Calculated properties

Formula; Space group; Case; Theory; Remark; Result; expt.
ZnPt2La2; C2/m; -; PET-OMat-S (machine-learned potential); -; largest normal-mode wavenumber at the simulation cell's Brillouin-zone center 161.1 cm⁻¹; -
BaO4I2; Ccce; -; vdW-DF-C09; doubtful: it relaxed to a cell whose proportions differ from the given one's by over 8%; largest normal-mode wavenumber at the simulation cell's Brillouin-zone center 648.8 cm⁻¹; -
ordered Mo0.25W0.75Te2; P-6m2; -; r2SCAN+rVV10; -; "largest normal-mode wavenumber at the simulation cell's Brillouin-zone center 278.2 cm⁻¹; ΔH_mix relative to MoTe2 (P-6m2) and WTe2 (P-6m2) -1.009 meV atom⁻¹"; -
FeLiCl4; Cmmm; -; PBE0; -; largest normal-mode wavenumber at the simulation cell's Brillouin-zone center 370.6 cm⁻¹; -
CuAgGa4As2Te4; C222; -; HSE06; -; "largest normal-mode wavenumber at the simulation cell's Brillouin-zone center 252.2 cm⁻¹; ΔH_mix relative to CuGa2AsTe2 (I-4m2) and AgGa2AsTe2 (I-4m2) 6.393 meV atom⁻¹"; -
Sb2Se2BrCl; Pm; -; PET-OMat-S+D3(BJ) (machine-learned potential); -; "largest normal-mode wavenumber at the simulation cell's Brillouin-zone center 219.3 cm⁻¹; ΔH_mix relative to SbSeCl (P3m1) and SbSeBr (P3m1) 0.936 meV atom⁻¹"; -
Si; P4_32_12; -; PBEsol; -; largest normal-mode wavenumber at the simulation cell's Brillouin-zone center 507.0 cm⁻¹; -
BiCd4Na2K2As3; I4mm; -; r2SCAN; -; "largest normal-mode wavenumber at the simulation cell's Brillouin-zone center 174.3 cm⁻¹; ΔH_mix relative to KNaCd2Bi2 (P4mm) and KNaCd2As2 (P4mm) 18.91 meV atom⁻¹"; -
NaCl; -; -; PBEsol; -; largest normal-mode wavenumber at the simulation cell's Brillouin-zone center 171.1 cm⁻¹; -
Y2SrO4; Fd-3m; -; PBEsol; -; "largest normal-mode wavenumber at the simulation cell's Brillouin-zone center 553.9 cm⁻¹; Poisson's ratio from the Hill-averaged bulk and shear moduli 0.342; speed of sound (longitudinal, polycrystalline) 5.992 km s⁻¹; speed of sound (shear waves, polycrystal) 2.934 km s⁻¹; Debye temperature derived from elastic moduli 386.4 K"; Y2SrO4 (Pnma): longitudinal speed of sound 6.175 km/s (polycrystal, 99% dense, ultrasonic pulse-echo), transverse speed of sound 3.479 km/s (polycrystal, 99% dense, ultrasonic pulse-echo), Debye temperature 471 K (ceramic, from elastic constants, ultrasonic pulse-echo)
Sr5BaSi2O10; Fmm2; -; r2SCAN; -; "largest normal-mode wavenumber at the simulation cell's Brillouin-zone center 938.7 cm⁻¹; ΔH_mix relative to Ba3SiO5 (I4/mcm) and Sr3SiO5 (I4/mcm) 23.31 meV atom⁻¹"; -
Zn2K2RbCsO4; Amm2; -; r2SCAN; -; "largest normal-mode wavenumber at the simulation cell's Brillouin-zone center 778.4 cm⁻¹; ΔH_mix relative to RbKZnO2 (I4mm) and CsKZnO2 (I4mm) 3.445 meV atom⁻¹"; -
CdMgTeS; Pm; -; r2SCAN; -; "largest normal-mode wavenumber at the simulation cell's Brillouin-zone center 334.4 cm⁻¹; ΔH_mix relative to MgCdTe2 (Pm) and MgCdS2 (Pm) 17.30 meV atom⁻¹"; -
MgBa3O4; P6_3/mmc; -; rigid-ion Morse (force field); -; largest normal-mode wavenumber at the simulation cell's Brillouin-zone center 518.6 cm⁻¹; -
Al2AgLiSe3Te; P1; -; r2SCAN; -; "largest normal-mode wavenumber at the simulation cell's Brillouin-zone center 363.9 cm⁻¹; ΔH_mix relative to Li2Al2Se3Te (C2) and Ag2Al2Se3Te (C2) -1.952 meV atom⁻¹"; -
In2Sc4Y2PN; I4/mmm; -; SevenNet-l3i5 (machine-learned potential); -; largest normal-mode wavenumber at the simulation cell's Brillouin-zone center 476.6 cm⁻¹; -
SbPTeSe2; Cm; -; rVV10; -; largest normal-mode wavenumber at the simulation cell's Brillouin-zone center 307.3 cm⁻¹; -
Al2S2IBr; P1; -; rVV10; -; largest normal-mode wavenumber at the simulation cell's Brillouin-zone center 463.3 cm⁻¹; -
PbSrTl2Br6; R3; -; r2SCAN; -; "largest normal-mode wavenumber at the simulation cell's Brillouin-zone center 146.3 cm⁻¹; ΔH_mix relative to TlPbBr3 (R3c) and TlSrBr3 (R3c) 3.992 meV atom⁻¹"; -
Li4SO3H4; Pm; -; HSE06; -; largest normal-mode wavenumber at the simulation cell's Brillouin-zone center 3783 cm⁻¹; -
MgCdZnSe3; Imm2; -; PBEsol; -; largest normal-mode wavenumber at the simulation cell's Brillouin-zone center 305.6 cm⁻¹; -
Cs2Sb2STe2Se; P1; -; r2SCAN; -; largest normal-mode wavenumber at the simulation cell's Brillouin-zone center 335.5 cm⁻¹; -
AlSe2; P-1; -; HSE06+D3(BJ); -; largest normal-mode wavenumber at the simulation cell's Brillouin-zone center 474.6 cm⁻¹; -
SrSbAs2; C2/m; -; SevenNet-l3i5 (machine-learned potential); -; "largest normal-mode wavenumber at the simulation cell's Brillouin-zone center 200.2 cm⁻¹; ΔH_mix relative to SrSb3 (C2/m) and SrAs3 (C2/m) 13.12 meV atom⁻¹"; -
Sr2SbAsH2; Pm; -; PBEsol; -; "largest normal-mode wavenumber at the simulation cell's Brillouin-zone center 1839 cm⁻¹; ΔH_mix relative to SrAsH (P21/m) and SrSbH (P21/m) 19.47 meV atom⁻¹"; -
Zn2Si; Fm-3m; -; r2SCAN; -; largest normal-mode wavenumber at the simulation cell's Brillouin-zone center 313.8 cm⁻¹; -
SnAlCaGe2; Cm; -; PET-MAD-S 1.6 (machine-learned potential); doubtful; largest normal-mode wavenumber at the simulation cell's Brillouin-zone center 274.9 cm⁻¹; -
Ga3K4BC4; Imm2; -; r2SCAN; -; largest normal-mode wavenumber at the simulation cell's Brillouin-zone center 865.8 cm⁻¹; -
δ-HfN; -; -; PBEsol; doubtful; largest normal-mode wavenumber at the simulation cell's Brillouin-zone center 504.8 cm⁻¹; -
Sr2Pt3Zn; R-3m; -; PET-MAD-S 1.6 (machine-learned potential); -; largest normal-mode wavenumber at the simulation cell's Brillouin-zone center 195.5 cm⁻¹; -
PtMnF6; R-3; [11-20] axis strained uniaxially by +1%; PBEsol; -; "largest normal-mode wavenumber at the simulation cell's Brillouin-zone center 545.6 cm⁻¹; largest atomic spin magnetic moment 3.910 Bohr magnetons; strain energy 0.116 meV atom⁻¹; uniaxial stress (+ tensile, − compressive) 0.257 GPa"; -
Bi2SrBaCs2; P-4m2; -; PBEsol; -; "largest normal-mode wavenumber at the simulation cell's Brillouin-zone center 121.3 cm⁻¹; ΔH_mix relative to CsSrBi (P4/nmm) and CsBaBi (P4/nmm) 5.965 meV atom⁻¹"; -